Calculated properties

nickeline (NiAs), (101̄0)-oriented surface, 12.7 Å film
functional: GGA-PBE
mean distance to the nearest neighbour: 2.410 Å
distance between the film's outermost nuclei: 11.30 Å
shortest distance between two atoms: 2.382 Å

MnNbN [I4₁md, no. 109], (110)-oriented surface, 7.4 Å film
functional: GGA-PBE
remark: doubtful
largest spin moment on one atom: 2.121 μB

rock-salt CdS, antimony-on-sulfur substitution (Sb_S), 1 in 16
functional: GGA-PBEsol
substitution energy: 2.5 eV

MoNb [Cmmm, no. 65]
functional: GGA-PBEsol
lattice constant a: 3.192 Å
lattice constant b: 4.540 Å
lattice constant c: 4.481 Å
density: 9.658 g/cm³
mean distance to the nearest neighbour: 2.751 Å
shortest distance between two atoms: 2.751 Å

MnSnO3 [R3c]
functional: PET-OMat-S (machine-learned potential)
remark: not the ground state
elastic constant C44: 72.02 GPa
Poisson's ratio (Hill average): 0.300
longitudinal speed of sound in a polycrystal: 6.399 km/s
transverse speed of sound in a polycrystal: 3.422 km/s
elastic Debye temperature: 492.8 K

ordered Si₀.₅Ge₀.₅O₂ [C222₁, no. 20]
functional: GGA-PBE
mean distance from Ge to its 4 nearest neighbours: 1.754 Å

β-GaInO₃
functional: MACE-MPA-0 (machine-learned potential)
formation energy: -1.8 eV/atom

ZnMg₂Si₃N₆ [Cm, no. 8]
functional: PET-OMat-S+D3(BJ) (machine-learned potential)
bulk modulus: 161 GPa

Hf4ZrTiN6 [Cm], Nb substituting for Hf (site 1 of 4), 25% Nb
functional: GGA-PBEsol
density of states within about 0.4 eV of the Fermi level: 0.339 states/eV per atom

SnGe₄Si [Imm2, no. 44], (010)-oriented surface, 4.1 Å film, hydrogen-capped
functional: AM05
remark: doubtful
work function: 4.8 eV

ordered Ga₀.₅Al₀.₅N [Pmn2₁, no. 31], (100)-oriented surface, 4.7 Å film
functional: LDA
remark: doubtful: it includes the strain energy of another functional's geometry
surface energy: 2.4 J/m2

PbMgO₂ [P4/nmm, no. 129]
functional: HSE06@PBE
theoretical smallest direct gap: 2.848 eV

InBr [Cmcm, no. 63], 2D form, 3 layers
functional: rev-vdW-DF2
electron affinity: 3.3 eV

AlGa₂In₂N₅ [R3m, no. 160], neutral missing indium atom (V_In) (site 2 of 2), 40-atom cell, from the pure elements
functional: LDA
formation energy: 3.5 eV

AlGa₅N₄P₂ [P3m1, no. 156], neutral missing gallium atom (V_Ga) (site 2 of 5), 36-atom cell, from the pure elements
functional: PW91
remark: doubtful: it includes the strain energy of another functional's geometry
formation energy: 3.4 eV

Mo₂ZrHf₃N₆ [R3, no. 146], sodium-on-zirconium substitution (Na_Zr), 1 in 4
functional: r²SCAN
lattice constant a: 5.312 Å
lattice constant c: 16.89 Å
mean distance from the doped site to its 6 nearest neighbours: 2.368 Å
change in volume per atom: 0.638 %

Pd2Au3Ag [C2/m], (100) surface, 9.3 Å film
functional: LDA
remark: doubtful
work function: 5.6 eV

Sr3CaPb12 [Im-3m]
functional: GGA-PBE
remark: doubtful
density of states within about 0.4 eV of the Fermi level: 0.471 states/eV per atom

SnGeSb4Te8 [P-1], neutral Sb-on-Te antisite (site 1 of 4), 28-atom cell, from the pure elements
functional: GGA-PBEsol
formation energy: -0.2 eV

MoWTaS₆ [Cm, no. 8], neutral tungsten-on-sulfur antisite defect (W_S) (site 5 of 6), 27-atom cell, from the pure elements
functional: rev-vdW-DF2
formation energy: 5.0 eV

anti-CdCl2-type Cs₂O, (112̄0)-oriented surface, 6.2 Å film
functional: HSE06@PBE
theoretical band gap: 2.0 eV
observed: bulk Cs2O (R-3m): band gap = 2.0 eV

TiSi2, (100) film, about 7 Å thick, with Ta for the outermost Ti
functional: LDA
work function: 4.4 eV

full-Heusler AlFeCo₂
functional: SevenNet-0 (machine-learned potential)
volume: 12 Å³/atom

Al3As2Sb [Imm2], (010) surface, 6.3 Å film
functional: GGA-PBE
work function: 4.9 eV

Pt₃Ca₂O₈ [R3̄m, no. 166]
functional: LDA
bulk modulus: 141 GPa

FeLiP [P4/nmm, no. 129], nickel-on-iron substitution (Ni_Fe), 1 in 8
functional: GGA-PBEsol
substitution energy: -0.3 eV

ScLu₃S₄ [Pm3̄m, no. 221]
functional: r2SCAN+SOC
density of states within about 0.4 eV of the Fermi level: 0.467 states/eV per atom

ordered ThSi₀.₅Ge₀.₅ [Pmc2₁, no. 26], (010)-oriented surface, 5.9 Å film
functional: GGA-PBEsol
surface energy: 1.5 J/m2

2H-WTe₂, 2D form, 3 layers
functional: HSE06@PBE
theoretical band gap: 1.3 eV
observed: WTe2 (1T' monolayer, Pmn21): band gap = 0.06 eV (monolayer, film, ARPES)

TiH₂, thin film exposing the (110) face, about 8 Å thick
functional: PBE+SOC
work function: 3.2 eV

Ni₆PtMn [Fm3̄m, no. 225], magnesium-on-manganese substitution (Mg_Mn), 1 in 4
functional: GGA-PBEsol
substitution energy: -0.3 eV

ordered Sn₀.₅Si₀.₅O₂ [Cmmm, no. 65], (010)-oriented surface, 12.9 Å film
functional: HSE06@PBE
electron affinity: 5.3 eV